Calculated properties

hybrid DFT (HSE06) gives VCo3Al2 (P4/mmm) (-1.2% uniaxial strain along [001]) (remark: doubtful) a volume of 11.9 Å³/atom. SevenNet-l3i5 (machine-learned potential) predicts that MnZn12 (Im-3) (remark: without LO-TO splitting) has a highest zone-center phonon of 226 cm-1. PET-OMAD-S (machine-learned potential) gives Au3PS4 (P-43m) a formation energy of 0.04 eV/atom. DFT (r2SCAN) gives Pt6AuMn (Fm-3m) (remark: not the ground state) a lowest optical phonon at the zone centre (negative if imaginary) of 81.21 cm⁻¹. r²SCAN+rVV10+SOC predicts that ordered Ba0.25Ca0.75Ge2 (R32) has a volume of 24.4 Å³/atom. DFT (PBEsol) predicts that ordered Sr0.5Ca0.5O (R-3m) has a hole mass (harmonic mean over directions) of 0.822 m_e, a shear modulus (Hill average) of 66.78 GPa, a Young's modulus (Hill average) of 164.8 GPa, an elastic constant C11 of 187.3 GPa and an elastic constant C12 of 59.33 GPa. LAK predicts that Mo2PtNi (Pmm2) (on the lattice of Mo2PtAg) has a density of states within about 0.2 eV of the Fermi level of 0.791 states/eV per atom and a mean Fermi velocity of 3.412 10⁵ m/s. DFT (PBEsol) gives Hf2ZrGa3Al6 (Fmmm) (+1.6% biaxial strain in the (001) plane, other dimensions held) a lowest optical phonon at the zone centre (negative if imaginary) of 70.66 cm⁻¹. r²SCAN+SOC predicts that TaPt5 (C2/m) has a calculated band gap of 0.00 eV. DFT (PBEsol) gives YAlN2 (P3m1) an electron effective mass of 0.25 m_e. DFT (r2SCAN) predicts that MgNi2Al (Fm-3m) has a density of states within about 0.2 eV of the Fermi level of 0.559 states/eV per atom, a mean Fermi velocity of 5.653 10⁵ m/s, a shear modulus (Hill average) of 61.36 GPa, a Young's modulus (Hill average) of 160.2 GPa, an elastic constant C11 of 174.4 GPa and an elastic constant C12 of 118.4 GPa. BLYP predicts that Ta2VMo (Fm-3m) (remark: without LO-TO splitting) has a highest zone-center phonon of 222 cm-1. hybrid DFT (HSE06) predicts that WRh3 (P63/mmc) has a density of states within about 0.4 eV of the Fermi level of 0.537 states/eV per atom and a highest zone-centre vibration of the computed cell of 251.7 cm⁻¹. r²SCAN+rVV10 gives Pb3O4 (P21/c) a calculated band gap of 2.42 eV. Measurements on Pb3O4 (red lead, P42/mbc) find a band gap of 2.14 eV. SevenNet-0 (machine-learned potential) predicts that Au3InBi2 (I4/mmm) (remark: without LO-TO splitting) has a highest zone-center phonon of 104 cm-1. GW (G0W0 from PBEsol) predicts that SrH2PbO2BrCl (Cm) has a calculated band gap of 4.87 eV. PET-OMAD-S (machine-learned potential) gives Y3Zn2CdIn6 (C2/m) (+1% uniaxial strain along [010]) (remark: without LO-TO splitting) a highest zone-center phonon of 196 cm-1. hybrid DFT (HSE06) predicts that Au3Zn (P63/mmc) has a volume of 16.8 Å³/atom. In experiments on Au3Zn (Cmce), the volume is 16.26 Å³/atom (diffraction). AM05 predicts that BaAg2SiSe2S2 (Fmm2) has an electron effective mass of 0.18 m_e. HSE12s gives B2PSb (C2/m) a lowest optical phonon at the zone centre (negative if imaginary) of -229.4 cm⁻¹. hybrid DFT (HSE06) predicts that ordered In0.75Al0.25P0.75Sb0.25 (R3m) (+3.38% shear strain between [0001] and [11-20]) has a calculated smallest direct gap of 0.161 eV. DFT (PBEsol) gives CaSc2Pd3 (P4/mmm) a formation energy of -0.83 eV/atom. HISS predicts that pyrite-type MgO2 (-3% biaxial strain in the (001) plane) (remark: without LO-TO splitting) has a highest zone-center phonon of 1072 cm-1. BEEF-vdW predicts that Cd3Pt4In (I4/mmm) has a formation energy of -0.35 eV/atom.